Calculated properties

When NaMnPO5 [No. 2] is calculated with DFT-PBEsol (remark: doubtful), the harmonic mean of the directional hole effective masses is 1.332 mₑ.
When SnSe [No. 11] (-1% uniaxial strain along [100]) is calculated with HISS+SOC (remark: doubtful), the harmonic mean of the directional hole effective masses is 0.148 mₑ. Experiment gives unstrained SnSe (orthorhombic, Pnma) a hole mass of 0.15 m_e (density-of-states).
When Al5PAs3Sb [No. 44] (on the lattice of Ga5PAs3Sb) is calculated with optB86b-vdW (remark: doubtful), the harmonic mean of the directional hole effective masses is 0.272 mₑ.
When Tl2HgSnS4 [No. 5] (on the lattice of Cs2HgSnS4) is calculated with DFT-r2SCAN (remark: doubtful), the harmonic mean of the directional hole effective masses is 1.039 mₑ.
We ran r2SCAN+D3(BJ) on β-GaS [No. 194] and found that its harmonic mean of the directional hole effective masses is 0.478 mₑ.
We ran SCAN on InAl4P2As3 [No. 44] (on the lattice of InGa4P2As3) and found that its harmonic mean of the directional hole effective masses is 0.378 mₑ.
When A-type Y2O3 (-3.6% uniaxial strain along [1-100], other dimensions held) is calculated with mBJ, the harmonic mean of the directional hole effective masses is 1.134 mₑ.
We ran DFT (LDA) on CSe [No. 62] (remark: doubtful) and found that its harmonic mean of the directional hole effective masses is 6.913 mₑ.
We ran DFT-HSE06 on 2H-CuAlO2 [P63/mmc] (+1.5% biaxial strain in the (10-10) plane, other dimensions held) (remark: doubtful) and found that its harmonic mean of the directional hole effective masses is 3.345 mₑ. Experimentally, unstrained CuAlO2 (delafossite 3R, R-3m) has a hole mass of 0.6 m_e (single crystal, in the basal plane, 300 K, ARPES).
When C4H4N6S2 [No. 15] (at 4 GPa) is calculated with HLE16 (remark: doubtful), the harmonic mean of the directional hole effective masses is 3.370 mₑ.
When Mg3Cd2S5 [No. 160] is calculated with EV93, the harmonic mean of the directional hole effective masses is 0.929 mₑ.
When wurtzite ZnSe [P63mc] (-1.5% uniaxial strain along [1-100]) is calculated with DFT-PBEsol, the harmonic mean of the directional hole effective masses is 0.267 mₑ, the strain energy per atom is 1.222 meV per atom and the uniaxial tensile stress (negative in compression) is -1.157 GPa. Experimentally, unstrained ZnSe (phase not stated) has a hole mass of 0.6 m_e (300 K, zincblende and wurtzite not distinguished).